Computed values

crystal  space group  system  method  remark  result  lab value
silicon(IV) sulfide  P2$_1$/c, no. 14  -  r²SCAN+rVV10  -  cell volume per atom 23 Å3/atom  SiS2 (I-42d): volume 21.34 Å³/atom (diffraction)
TiTa$_3$Nb  C2/m, no. 12  (100) surface plane, TaNb-terminated, with TiTa beneath  r2SCAN meta-GGA  -  mean in-plane tensile surface stress 1.7 N/m  -
Sr$_2$Zr$_3$O$_8$  C2/m, no. 12  V$_{O}$, 4i position, fractional coordinates 0.4, 0, 0.55  r²SCAN with HSE06 band edges  further charges may be stable  zero-phonon line for hole capture in charge state +1 3.43 eV; relaxation energy for hole capture in charge state +1 1.15 eV; average phonon energy for hole capture in charge state +1 49 meV; lower bound on the Huang–Rhys factor S for hole capture in charge state +1 23.6; classical hole capture barrier (q = +1) 1.12 eV; photoluminescence peak energy for radiative recombination of a valence-band hole with the defect in charge state +1 2.27 eV  -
Gd$_3$BiO$_3$  C2/m, no. 12  neutral V$_{Gd}$, under Gd-rich conditions, 4i site with fractional coordinates 0.13, 0, 0.9  r2SCAN meta-GGA  -  energy of formation with atoms fixed at their unrelaxed positions 5.20 eV  -
BaY2Si2O7F2  P-1  Al on Si's site, site 2i at 0.27 0.93 0.22  HSE06 hybrid DFT  further charges may be stable  E(-1/0) - E$_{VBM}$ 0.80 eV; E$_{CBM}$ - E(-1/0) 6.13 eV  -
Ca$_3$Ga$_2$N$_4$  C2/c, no. 15  Ca$_{Ga}$  r²SCAN with HSE06 band edges  further charges may be stable  emission FWHM at 300 K for electron capture in charge state 0 0.50 eV  -
CaCo  R$\bar{3}$m, no. 166  -  r²SCAN+rVV10  -  E$_{exfol}$ 52.9 meV/Å²; energy per atom required to isolate a layer from the bulk 171 meV per atom; monolayer density of states at the Fermi level 0.53 per eV per atom; monolayer work function 2.97 eV; monolayer total magnetic moment 1.57 μB per formula unit  -
HfZrO4  Pc  Ta on Hf's site, an ordered alloy  HSE06 hybrid DFT  shallow levels aren't counted  maximum stable charge 1 e  -
YSc$_3$O$_6$  Ia$\bar{3}$, no. 206  V$_{O}$  HSE06 hybrid DFT  further charges may be stable  free-to-bound emission linewidth at 300 K (hole capture in charge state +1) 0.67 eV  -
ZnBeSe$_2$  I$\bar{4}$2d, no. 122  Al$_{Be}$, in the growth limit that most favours this defect  r²SCAN with HSE06 band edges  -  defect formation energy at the valence band maximum (q = +1) -1.53 eV; defect formation energy at the valence band maximum (q = 0) 1.92 eV; defect formation energy at the valence band maximum (q = -1) 4.66 eV  -
CdGaPS  R3m, no. 160  V$_{Cd}$, in the growth limit that most favours this defect  r²SCAN with HSE06 band edges  further charges may be stable  defect formation energy at the valence band maximum (q = -2) 3.83 eV  -
chalcopyrite silver selenogallate  -  (110) surface plane, Se-terminated, with AgGa beneath, from the bulk band edges  HSE06 hybrid DFT  -  CBM depth below vacuum 4.6 eV  -